{"compound": "monoclinic BrInS₂Sn", "space_group": "P2₁/m", "method": "MS0", "calculated band gap [eV]": 1.5}
{"compound": "hexagonal Rh₃Ta", "space_group": "P6₃/mmc", "system": "(0001)-oriented surface, slab thickness = 19.9 Å", "method": "BEEF-vdW", "calculated band gap [eV]": 0.0}
{"compound": "orthorhombic GeIrTi", "space_group": "Pnma", "system": "(001)-oriented surface, slab thickness = 7.3 Å", "method": "DFT-HSE06", "calculated band gap [eV]": 0.0, "lab value": "bulk GeIrTi (Pnma): band gap 0 eV (a metal, no gap)"}
{"compound": "RuCoNi2", "space_group": "R-3m", "system": "(11-20) surface, 3.8 Å film", "method": "DFT-HSE06", "calculated band gap [eV]": 0.0}
{"compound": "orthorhombic Ge₂Sn", "space_group": "Imma", "system": "(001)-oriented surface, 9.0 Å slab, dangling bonds saturated with H", "method": "DFT-HSE06", "calculated band gap [eV]": 0.9}
{"compound": "tetragonal FeHfMnSi₂", "space_group": "I4̄m2", "method": "PBEsol+DMFT", "calculated band gap [eV]": 0.0}
{"compound": "LaAg2Zn", "space_group": "R-3m", "system": "(11-20) surface, 11.4 Å film", "method": "HSEsol+SOC", "calculated band gap [eV]": 0.0}
{"compound": "Sc4Zr", "space_group": "I4/m", "system": "(110) surface, 15.2 Å film", "method": "HISS", "calculated band gap [eV]": 0.0}
{"compound": "hexagonal Al₃Ge₂MnY₃", "space_group": "P6̄2m", "system": "(101̄0)-oriented surface, slab thickness = 11.9 Å", "method": "MS0", "remark": "not the ground state", "calculated band gap [eV]": 0.0}
{"compound": "rhombohedral Al₄CuNi₂", "space_group": "R3̄m", "system": "(101̄1)-oriented surface, slab thickness = 10.4 Å", "method": "DFT-HSE06", "calculated band gap [eV]": 0.0}
{"compound": "trigonal Bi₂La₃Te", "space_group": "P3̄m1", "method": "r2SCAN+rVV10", "calculated band gap [eV]": 0.0}
{"compound": "Ca3Zn5Ru2O12", "space_group": "R32", "method": "DFT-HSE06", "calculated band gap [eV]": 1.7}
{"compound": "rhombohedral CSV₂", "space_group": "R3̄m", "method": "HISS", "calculated band gap [eV]": 0.0}
{"compound": "monoclinic PtRu₃Zn", "space_group": "C2/c", "method": "DFT-HSE06", "calculated band gap [eV]": 0.0}
{"compound": "hexagonal Au₃Ga₂Pd₃", "space_group": "P6̄2m", "system": "(101̄0)-oriented surface, slab thickness = 12.2 Å", "method": "DFT-HSE06", "calculated band gap [eV]": 0.0}
{"compound": "Sr2NiCu", "space_group": "P63/mmc", "method": "HSEsol", "calculated band gap [eV]": 0.0}
{"compound": "monoclinic CuMn₄O₈", "space_group": "C2/m", "method": "DFT-PBEsol", "calculated band gap [eV]": 0.0}
{"compound": "Hg3SSe2", "space_group": "Cc", "system": "(010) surface, 19.3 Å film", "method": "DFT-PBEsol", "remark": "doubtful: the gap is so narrow that the bands may be crossed or inverted", "calculated band gap [eV]": 0.1}
{"compound": "Zr4NbC4", "system": "(001) film, about 9 Å thick (on the ordered crystal's own axes), with Si for the outermost C", "method": "HSEsol", "calculated band gap [eV]": 0.0}
{"compound": "cubic F₃Sn", "space_group": "Fm3̄m", "system": "(001)-oriented surface, slab thickness = 13.0 Å", "method": "DFT-HSE06", "calculated band gap [eV]": 4.0}
{"compound": "Pt2In3", "system": "(0001) film, about 11 Å thick", "method": "DFT-HSE06", "calculated band gap [eV]": 0.0}
{"compound": "monoclinic ordered Hg₀.₄Zn₀.₆Se₀.₆Te₀.₄", "space_group": "Cm", "system": "(010)-oriented surface, slab thickness = 6.3 Å", "method": "DFT-HSE06", "calculated band gap [eV]": 2.1}
{"compound": "LaNiAl4Ge2", "space_group": "R-3m", "system": "(10-10) surface, 4.7 Å film", "method": "DFT-HSE06", "calculated band gap [eV]": 0.0}
{"compound": "Cd2ZnSeTe2", "space_group": "Cmc21", "system": "(010) surface, 7.6 Å film", "method": "DFT-HSE06", "calculated band gap [eV]": 2.3}
{"compound": "orthorhombic CuSr₂", "space_group": "Pnma", "system": "(010)-oriented surface, slab thickness = 8.6 Å", "method": "HISS", "calculated band gap [eV]": 0.0}
{"compound": "tetragonal CuP₂Pd₇", "space_group": "I4/mmm", "system": "(100)-oriented surface, slab thickness = 3.9 Å", "method": "DFT-r2SCAN", "calculated band gap [eV]": 0.0}
{"compound": "rhombohedral platinum(IV) selenide (PtSe₂)", "space_group": "R3̄m", "system": "2D form, number of layers: 3", "method": "rev-vdW-DF2", "calculated band gap [eV]": 0.5, "lab value": "PtSe2 (layered 1T, P-3m1): band gap 0.6 eV (few layers, 2 layers, scanning tunneling spectroscopy)"}
{"compound": "BaPtZnIn", "space_group": "R3m", "system": "(11-20) surface, 9.0 Å film", "method": "r2SCAN+SOC", "calculated band gap [eV]": 0.0}
{"compound": "BaAl2Ge2", "space_group": "I4/mmm", "method": "DFT-HSE06", "calculated band gap [eV]": 0.0}
{"compound": "tetragonal In₂Ir₂La", "space_group": "I4/mmm", "system": "(100)-oriented surface, slab thickness = 8.6 Å", "method": "HSEsol+SOC", "calculated band gap [eV]": 0.0}
{"compound": "tetragonal MoNbO₅", "space_group": "P4/nmm", "method": "WC", "calculated band gap [eV]": 0.0}
{"compound": "tetragonal CeGeTi", "space_group": "P4/nmm", "method": "DFT (LDA)", "calculated band gap [eV]": 0.0, "lab value": "band gap 0 eV (tetragonal, a metal, no gap)"}